DFT results

| crystal | space group | system | theory | remark | result | expt. |
|---|---|---|---|---|---|---|
| TiCo2Hg | Fm-3m, #225 | - | DFT-PBEsol | - | mean Fermi velocity 2.883 10⁵ m/s | - |
| HfSnS4 | P-3m1 | - | PBE+D3(BJ) | - | static dielectric constant 22.3 | - |
| Zn2STe | R3m | - | DFT-PBEsol | - | bulk modulus 60 GPa | - |
| RbLaZr2O6 | Amm2, #38 | (001) in-plane biaxial strain of +1.6% | PET-MAD-S 1.6 (machine-learned potential) | - | volume 14.7 Å³/atom | - |
| Li2AgSn | F-43m, #216 | - | DFT-PBE | - | volume 17.8 Å³/atom | volume 17.58 Å³/atom (diffraction) |
| Pd4GeSi3 | Pm, #6 | (010) plane strained biaxially by -3%, remaining dimensions unchanged | RPBE | - | density of states within about 0.2 eV of the Fermi level 0.221 states/eV per atom | - |
| LuSnPBr | R3m, #160 | under uniaxial strain of +0.75% in the [0001] direction | rVV10 | - | lattice constant a 3.871 Å; lattice constant c 26.08 Å; density 5.955 g/cm³; mean distance to the nearest neighbour 2.810 Å; shortest distance from Br to its first shell of neighbours 2.923 Å; longest distance from Br to its first shell of neighbours 2.923 Å | - |
| AgAuBr2 | R-3m, #166 | - | DFT-r2SCAN | - | volume 24.0 Å³/atom | - |
| Na2SrTa2Te7 | I4/mmm, #139 | - | DFT-PBEsol | - | density 5.627 g/cm³; mean distance to the nearest neighbour 2.865 Å; lattice constant a 5.444 Å; lattice constant c 27.66 Å; mean distance from the Na site to its 6 nearest neighbours 3.330 Å | - |
| BaLi2SnSe4 | I-42m | - | PET-OMat-S (machine-learned potential) | without LO-TO splitting | highest zone-center phonon frequency 286 cm-1 | - |
| Ca2In2O5 | Ima2, #46 | - | DFT-PBE | - | density 4.901 g/cm³; mean distance to the nearest neighbour 2.149 Å; lattice constant a 15.25 Å; lattice constant b 5.943 Å; lattice constant c 5.830 Å; mean distance from the Ca site to its 7 nearest neighbours 2.578 Å | - |
| MgCdZn6O8 | Cm, #8 | (001) in-plane biaxial strain of +0.5% | DFT (LDA) | - | hole mass (harmonic mean over directions) 0.507 m_e | - |
| Ge2STe | Cm, #8 | (001) in-plane biaxial strain of +1% | PBE0 | - | calculated smallest direct gap 1.664 eV | - |
| VSSe | P3m1 | +2% biaxial strain in the (0001) plane | PBE+D3(BJ) | - | density of states within about 0.4 eV of the Fermi level 0.476 states/eV per atom; spin polarisation near the Fermi level -19.56 %; largest spin moment on one atom 0.844 μB; energy relative to the unstrained cell 7.840 meV/atom; mean in-plane stress, positive in tension 3.629 GPa | - |
| NbP | I41md, #109 | (001) in-plane biaxial strain of +0.5% | PET-OMat-S (machine-learned potential) | without LO-TO splitting | highest zone-center phonon frequency 363 cm-1 | unstrained NbP (I41md): highest zone-centre phonon 391 cm⁻¹ (single crystal, Raman at room temperature) |
| InGaAl2N4 | Pm | - | DFT-PBEsol | - | mean electron effective mass 0.19 m_e | - |
| InGaAsSb | R3m, #160 | in the InGaPSb lattice | revTPSS | - | density of states within about 0.2 eV of the Fermi level 0.096 states/eV per atom | - |
| HfZr3O8 | P-4m2, #115 | - | vdW-DF | without LO-TO splitting | highest zone-center phonon frequency 631 cm-1 | - |
| α-GeTe | - | (0001) in-plane biaxial strain of -0.8% | DFT-PBEsol | - | energy relative to the unstrained cell 1.140 meV/atom; mean in-plane stress, positive in tension -0.826 GPa | - |
| hcp Au | P63/mmc, #194 | - | DFT-PBEsol | doubtful | volume 17.3 Å³/atom | volume 17.77 Å³/atom (diffraction) |
| Ni | Fm-3m | - | AM05 | - | volume 10.3 Å³/atom | volume 10.94 Å³/atom (293 K, diffraction) |
| Sn3As4 | P63/m | - | LAK | doubtful: it includes the strain energy of another functional's geometry | formation energy 0.18 eV/atom | - |
| rhombohedral BaTiO3 | R3m, #160 | under uniaxial strain of -1.5% in the [0001] direction | PBE0 | - | calculated band gap 4.42 eV | BaTiO3 (P4mm): band gap 3.3 eV (n-type) |
| BiNiO3 | R3c, #161 | ferromagnetic (0001) planes stacked antiferromagnetically | DFT (LDA) | - | volume 10.7 Å³/atom | - |
| Sc3InAlN5 | R3m, #160 | (0001) in-plane biaxial strain of +3% | DFT-r2SCAN | - | volume 11.6 Å³/atom | - |
| CdSnO2 | P4mm, #99 | at p = 2 GPa | DFT (LDA) | - | volume 15.1 Å³/atom | - |
| PdRu5GeSi5 | Pmm2, #25 | in the PdNi5GeSi5 lattice | DFT-PBEsol | - | mean distance to the nearest neighbour 2.281 Å; mean distance from the Ru site to its 10 nearest neighbours 2.551 Å | - |
| Ta3WO8 | Cmmm, #65 | - | DFT-r2SCAN | - | lattice constant a 7.020 Å; lattice constant b 7.040 Å; lattice constant c 5.639 Å; density 10.18 g/cm³; mean distance to the nearest neighbour 1.998 Å | - |
| Hf4TaC5 | I4/mmm, #139 | - | MACE-MPA-0 (machine-learned potential) | - | formation energy -0.97 eV/atom | - |
| YScAlN3 | P3m1, #156 | (0001) in-plane biaxial strain of +0.5% | MACE-MPA-0 (machine-learned potential) | without LO-TO splitting | highest zone-center phonon frequency 644 cm-1 | - |
| GeTi3O8 | Pmmm, #47 | in the HfTi3O8 lattice | DFT-PBEsol | - | calculated smallest direct gap 1.130 eV | - |
| KSrCO3F | P-6m2 | +3% uniaxial strain along [0001] | DFT-PBEsol | - | energy relative to the unstrained cell 3.650 meV/atom; uniaxial stress, positive in tension 2.589 GPa | - |